BeZn2CdSe4 (P-42m)
functional: HSEsol
calculated minimum direct band gap: 2.328 eV

BaSrAsI (R3m), -1.6% biaxial strain in the (11-20) plane
functional: rSCAN
calculated minimum direct band gap: 1.619 eV

silver aluminum sulfide (AgAlS2) (P3m1)
functional: GGA-PBEsol
calculated minimum direct band gap: 1.882 eV
experimental value: AgAlS2 (I-42d): band gap 3.13 eV (single crystal, room-temperature gap)

BiIn3S2Te4 (R3m)
functional: HISS
calculated minimum direct band gap: 0.763 eV

AlBSb2 (P-4m2)
functional: rMS-RPBEl
calculated minimum direct band gap: 0.416 eV

GaAlNP (Pmn21)
functional: MN12-SX
calculated minimum direct band gap: 0.569 eV

kesterite-type copper zinc germanium sulfide
functional: r²SCAN
calculated minimum direct band gap: 1.015 eV
experimental value: band gap 1.85 eV (kesterite, direct)

MgGa2SnO6 (P-3m1)
functional: HSE06+D3(BJ)
calculated minimum direct band gap: 2.044 eV

Sr3Al2As3P (C2), +2.4% uniaxial strain along [100], other dimensions held
functional: HSE
calculated minimum direct band gap: 1.857 eV
strain-induced change in total energy: 4.147 meV atom⁻¹
σ (uniaxial, tension positive): 2.004 GPa

Ir4P4Te3S (R3), biaxially strained by +3% in the (0001) plane
functional: MGGAC
calculated minimum direct band gap: 1.897 eV

MgS (R3m)
functional: HSE
calculated minimum direct band gap: 4.531 eV

α-beryllium oxide, -0.75% uniaxial strain parallel to [0001]
functional: TASK
calculated minimum direct band gap: 9.940 eV
experimental value: unstrained BeO (P63mc): band gap 10.6 eV

KAg2CuO2 (I4/mmm), fixed KNa2CuO2 cell
functional: HSE
remark: doubtful
calculated minimum direct band gap: 2.707 eV

NbOClBr2 (C2), -2.4% uniaxial strain along [100]
functional: HSE06+D3(BJ)
calculated minimum direct band gap: 3.197 eV
strain-induced change in total energy: 1.209 meV atom⁻¹
σ (uniaxial, tension positive): -0.702 GPa

CuGaCl4 (I-4), biaxially strained by +2% in the (001) plane
functional: DD-r2SCANH
calculated minimum direct band gap: 5.673 eV

2H-tin disulfide, uniaxially strained by +2.4% along [11-20], zero transverse strain
functional: DD-RSH-CAM
calculated minimum direct band gap: 2.826 eV
experimental value: unstrained SnS2 (CdI2 type (C6), P-3m1): smallest direct gap 2.88 eV (direct transition, optical absorption)

gallium antimonide (GaSb) (P42/mnm)
functional: GW (G0W0@HSE06)
calculated minimum direct band gap: 1.057 eV
experimental value: GaSb (zincblende, F-43m): band gap 0.81 eV (4 K)

LiAuS (Cmcm)
functional: vdW-DF3-opt2
calculated minimum direct band gap: 1.869 eV

ZrSnS3Se (C2/m)
functional: HSE
calculated minimum direct band gap: 0.754 eV
direction-averaged hole mass mh (harmonic mean): 0.588 mₑ

BaTiN2 (P4/nmm), fixed BaHfN2 cell
functional: SCAN
calculated minimum direct band gap: 1.327 eV

Cd2Hg2SSe2Te (Amm2)
functional: HSE
calculated minimum direct band gap: 0.332 eV

ZnInGaGeN4 (Pm), fixed ZnInGaSnN4 cell
functional: HISS+SOC
calculated minimum direct band gap: 1.815 eV

Al3As2Sb (P31m)
functional: r2SCAN0
calculated minimum direct band gap: 2.524 eV

CdGa4P4Se (R3m), shear strain of +5.4% between the [1-100] and [11-20] directions
functional: vdW-DF3-opt2
calculated minimum direct band gap: 0.805 eV